DFT-PBEsol gives C49 titanium disilicide an E_f of -0.67 eV atom⁻¹. When TiSi2 (Fddd) is measured, the formation enthalpy is -170.9 kJ/mol, or -0.5904 eV/atom (powder, high-temperature calorimetry).

DFT (LDA) gives Ge2Ga2Te5 in P-3m1, #164 an E_f of -0.13 eV atom⁻¹.

SevenNet-0 (machine-learned potential) predicts that Cs2PbCdBr5Cl in Pmmm, #47 has an E_f of -1.40 eV atom⁻¹.

DFT-PBEsol predicts that FeNi2C in Cc, #9 has an E_f of 0.04 eV atom⁻¹.

DFT-PBE predicts that BaSrHf2O6 in I-42m, #121 (remark: doubtful: it includes the strain energy of another functional's geometry) has an E_f of -3.42 eV atom⁻¹.

DFT-r2SCAN predicts that Si2CGe in R3m, #160 (remark: doubtful: it includes the strain energy of another functional's geometry) has an E_f of 0.31 eV atom⁻¹.

DFT-PBE predicts that Sr4PdPb in Pmn21, #31 has an E_f of -0.45 eV atom⁻¹.

DFT (LDA) gives a sheet of AgAlCl4 in C2/m (1 layer) (remark: doubtful: it includes the strain energy of another functional's geometry) an E_f of -1.26 eV atom⁻¹.

PET-OMat-S (machine-learned potential) gives BAlAsSb in Cm, #8 an E_f of 0.18 eV atom⁻¹.

PBE+D3(BJ) predicts that W3MoSe5STe2 in Pm, #6 has an E_f of -0.49 eV atom⁻¹.

DFT-PBEsol predicts that ordered Hf0.8Ti0.2N in I4/mmm, #139 has an E_f of -1.87 eV atom⁻¹.

MACE-MPA-0+D3(BJ) (machine-learned potential) gives ZrSnS2Se2 in Pm, #6 an E_f of -0.95 eV atom⁻¹.

DFT (LDA) gives Cd3Zn2S3Se2 in R3m, #160 (remark: doubtful: it includes the strain energy of another functional's geometry) an E_f of -0.65 eV atom⁻¹.

DFT-PBE predicts that orthorhombic nickel germanide (remark: doubtful: it includes the strain energy of another functional's geometry) has an E_f of -0.28 eV atom⁻¹.

PBE+D3(BJ) predicts that SnSi3CGe3 in Amm2, #38 (remark: doubtful: it includes the strain energy of another functional's geometry) has an E_f of 0.22 eV atom⁻¹.

SevenNet-l3i5 (machine-learned potential) predicts that SrPbGeO4 in P212121 has an E_f of -1.99 eV atom⁻¹.